ordered In0.5Al0.5Po [#140]
functional: DFT-PBEsol
volume: 31 Å³/atom

Mg3Pr [#225]
functional: MACE-MPA-0 (machine-learned potential)
volume: 25 Å³/atom
experiment: volume = 25.48 Å³/atom (diffraction)

Nb2FePtSn2 [#122]
functional: r2SCAN+rVV10
volume: 19 Å³/atom

Hägg carbide chi-Fe5C2
functional: DFT-PBEsol
volume: 9 Å³/atom

2H-WS2 [P63/mmc]
functional: rVV10
volume: 19 Å³/atom
experiment: volume = 17.68 Å³/atom (diffraction)

BeZnCuGaS4 [#82]
functional: HSE12s
volume: 18 Å³/atom

ThNpO2Se2 [#74]
functional: DFT-PBEsol
volume: 18 Å³/atom

Cd4O2SeS [#82]
functional: DFT-HSE06
volume: 21 Å³/atom

Cs2KNa3I6 [Cm]
functional: DFT-PBEsol
volume: 41 Å³/atom

KAgF3 (potassium trifluoroargentate(II)) [#62]
functional: DFT-PBEsol
volume: 16 Å³/atom
experiment: volume = 16.09 Å³/atom (293 K, diffraction)

HfVTa2Ge2 [#107]
functional: BEEF-vdW
volume: 18 Å³/atom

Ca3Mg4Y2 [#164]
functional: PET-OMAD-S (machine-learned potential)
volume: 29 Å³/atom